Computed values

Hf3ZrO8 (hafnium zirconium oxide) (No. 115), -2.25% (100) biaxial strain by PBEsol (remark: without LO-TO splitting) -> maximum zone-center phonon frequency (no LO-TO splitting) 682 1/cm
In4AlGaP2As4 (Cm), -1.5% biaxial strain in the (001) plane by PET-MAD-S 1.6+D3(BJ) (machine-learned potential) (remark: without LO-TO splitting) -> maximum zone-center phonon frequency (no LO-TO splitting) 372 1/cm
C49 HfSi2, external pressure of 8 GPa by HSE06 (remark: without LO-TO splitting) -> maximum zone-center phonon frequency (no LO-TO splitting) 477 1/cm
Mo4RuAlN2 (molybdenum ruthenium aluminum nitride) (No. 187) by PET-MAD-S 1.6 (machine-learned potential) (remark: without LO-TO splitting) -> maximum zone-center phonon frequency (no LO-TO splitting) 554 1/cm
SrGaScS4 (strontium gallium scandium sulfide) (No. 125) by HSE06 (remark: without LO-TO splitting) -> maximum zone-center phonon frequency (no LO-TO splitting) 424 1/cm
TaV3P2 (I4mm) by r2SCAN (remark: without LO-TO splitting) -> maximum zone-center phonon frequency (no LO-TO splitting) 437 1/cm
CrSiTe3 (No. 148) by PET-OMat-S+D3(BJ) (machine-learned potential) (remark: without LO-TO splitting) -> maximum zone-center phonon frequency (no LO-TO splitting) 500 1/cm [observed: highest zone-centre phonon 518.4 cm⁻¹ (single crystal, high-resolution Raman)]
M-O4TaY by HSE06 (remark: without LO-TO splitting) -> maximum zone-center phonon frequency (no LO-TO splitting) 831 1/cm [observed: highest zone-centre phonon 825 cm⁻¹ (powder, Raman at room temperature)]
AgZr2Al intermetallic (No. 123) by r2SCAN (remark: without LO-TO splitting) -> maximum zone-center phonon frequency (no LO-TO splitting) 302 1/cm
MgAl2O4 spinel (Fd-3m) by r2SCAN (remark: without LO-TO splitting) -> maximum zone-center phonon frequency (no LO-TO splitting) 776 1/cm [observed: highest zone-centre phonon 768 cm⁻¹ (cubic spinel, single crystal, confocal Raman)]
Ga2AlTe3 (gallium aluminum telluride) (No. 12) by r2SCAN+D3(BJ) (remark: without LO-TO splitting) -> maximum zone-center phonon frequency (no LO-TO splitting) 381 1/cm
TiSnTaSe6 (titanium tin tantalum selenide) (No. 156), +2% (10-10) biaxial strain by r2SCAN+D3(BJ) (remark: without LO-TO splitting) -> maximum zone-center phonon frequency (no LO-TO splitting) 294 1/cm